DFT results

SevenNet-0 (machine-learned potential) gives tetragonal S1 Se1 Sn2 in P4/mmm a highest zone-center phonon frequency of the computed cell of 69.94 1/cm.
PET-MAD-S 1.6 (machine-learned potential) gives trigonal Bi1 Sb1 Te1 in P3m1 an E$_{form}$ of -0.11 eV atom⁻¹.
r2SCAN gives a (110)-oriented film of Li1 P1 Zn1 (roughly 8 angstroms thick) an ionization potential of 4.21 eV.
PBEsol gives a neutral calcium-on-magnesium antisite in monoclinic Ca1 Mg1 O4 in P2$_{1}$/c (supercell size: 24 atoms) an average displacement of first-nearest-neighbor atoms away from the defect site of 0.153 Å and a displacement d$_{max}$ of the most displaced host atom of 0.169 Å.
PBEsol predicts that a neutral Ge vacancy (next to 1 Ge and 3 Sn) in SnGe3 in P63mc (32-atom cell, Sn-rich) (remark: doubtful) has a defect formation enthalpy ΔH$_{f}$ of 1.28 eV.
PBE+D3 gives monoclinic Bi1 S1 Sb3 Se2 Te3 in Cm (remark: doubtful: it includes the strain energy of another functional's geometry) a ΔE$_{mix}$ vs. Cm BiSb$_{3}$STe$_{5}$ and Cm BiSb$_{3}$SSe$_{5}$ of 19.21 meV per atom.
LDA gives the (11-20) surface of RuIrSi4 in R-3m (7.7 Å film) an electronic DOS in a window of about ±0.2 eV centered on the Fermi energy of 0.483 states/eV per atom.
r2SCAN gives the rhombohedral Pb5 S3 Se2 (11$\bar{2}$0) surface in R$\bar{3}$m (4.2 Å slab) an E$_{vac}$ − E$_{CBM}$ of 3.02 eV.
PBE gives the (100) surface of HfO2 in P42/nmc (8.9 Å film) an ionization potential of 5.08 eV.
PBEsol gives monoclinic Al3 Cu2 in C2/m a lattice constant a of 9.004 Å, a length of lattice vector b of 2.801 Å, a c-axis lattice parameter of 6.332 Å, a theoretical density of 4.998 g/cm^3, a mean distance to the closest neighbouring atom of 2.555 Å and a lattice parameter β (conventional cell) of 120.0 degrees.
AM05 gives a neutral magnesium vacancy in rhombohedral Hf1 Mg1 in R$\bar{3}$m (supercell size: 32 atoms) an electronic DOS in a window of about ±0.4 eV centered on the Fermi energy of 0.851 states/eV per atom.
rev-vdW-DF2 gives an isolated sheet of monoclinic Nb1 S2 Se2 Ta1 in Cm (thickness 1 layer) an electronic DOS in a window of about ±0.2 eV centered on the Fermi energy of 0.709 states/eV per atom.
PBE+D3 gives the monoclinic Al1 Ga1 Li2 O4 (010) surface in C2/m (4.3 Å slab) a theoretical energy gap of 2.02 eV.
PET-OMat-S (machine-learned potential) predicts that a neutral oxygen vacancy (site 2 of 3) in orthorhombic tridymite (SiO$_{2}$) in C222$_{1}$ (Si-rich case, periodic cell with 36 atoms) has a defect formation enthalpy ΔH$_{f}$ of 0.63 eV.
PBE predicts that the monoclinic Hf1 O4 W1 (100) surface in P2$_{1}$ (5.0 Å slab) has a mean distance to the closest neighbouring atom of 1.986 Å, a slab thickness d between the centres of the outermost atoms of 4.084 Å and a shortest nearest-neighbor distance of 1.898 Å.
LDA gives the orthorhombic B1 Fe1 Ni1 (010) surface in Ima2 (10.0 Å slab) a vacuum work function of 4.37 eV.
r2SCAN gives C substituting for N in Ta2NbN3 in P-6 (1 in 18) (remark: doubtful: it includes the strain energy of another functional's geometry) a ΔE$_{sub}$ of 1.49 eV.
PBEsol gives trigonal Ga1 In2 Se1 Te2 in P3m1 a mean atomic volume of 26.1 A^3/atom.
SevenNet-l3i5 (machine-learned potential) predicts that monoclinic Al4 Cu1 Ru1 in P2$_{1}$/m (remark: without LO-TO splitting) has a maximum zone-center phonon frequency (no LO-TO splitting) of 386 1/cm.
r2SCAN+D3(BJ) gives monoclinic S3 Se1 W2 in Pm an average spacing between neighboring layers of 6.304 Å.
PBE gives the (001) surface of Ni2Cu3 in C2/m (12.1 Å film) a γ$_{surf}$ of 2.25 J/m2.
PBEsol gives trigonal C1 Ge2 Si1 in P3m1 a lattice constant a of 3.508 Å and a c-axis lattice parameter of 12.00 Å.
r2SCAN predicts that the rhombohedral Ga2 S3 (11$\bar{2}$0) surface in R$\bar{3}$ (6.2 Å slab) (remark: doubtful: the cells may differ in a second way, such as a distortion that only some of them made, so their differences needn't come from the stated change) has an ionization potential of 6.74 eV.
PET-OMat-S (machine-learned potential) predicts that Zn4S3Se in Pmm2 has an E$_{form}$ of -0.79 eV atom⁻¹.
GW (G₀W₀@PBE) predicts that cubic CsPbCl3 in Pm-3m has a theoretical energy gap of 3.39 eV.
HSE06 gives the (10-10) surface of Al2InGa3Sb6 in P31m (6.6 Å film) a theoretical energy gap of 1.00 eV.
PBE+D3(BJ) predicts that neutral interstitial phosphorus in orthorhombic P in Cmce (supercell size: 24 atoms) has an electronic DOS in a window of about ±0.4 eV centered on the Fermi energy of 0.207 states/eV per atom.
In the lab, Bi1 Cl1 Te1 (P63mc) shows a band gap of 0.77 eV (an absorption edge that doping may raise slightly, at 5 K, by infrared transmission, on thin flakes). PBE+D3(BJ) predicts that hexagonal Bi1 Cl1 Te1 in P6$_{3}$mc has a theoretical energy gap of 1.19 eV.
HSE06 gives the (110) surface of zinc-blende AlP in F-43m (5.8 Å film) an E$_{vac}$ − E$_{CBM}$ of 5.04 eV.
revPBE predicts that a neutral Ga vacancy in hexagonal InGaO3 in P63/mmc (30-atom cell, from the pure elements) (remark: doubtful: it includes the strain energy of another functional's geometry) has a defect formation enthalpy ΔH$_{f}$ of 8.83 eV.
LDA predicts that the rhombohedral In1 O3 Sc1 (0001) surface in R$\bar{3}$ (4.8 Å slab) has a theoretical energy gap of 2.04 eV.
PBE+D3(BJ) gives an isolated sheet of monoclinic In6 S1 Se5 in Cm (thickness 1 layer) (remark: doubtful) an E$_{vac}$ − E$_{CBM}$ of 4.41 eV.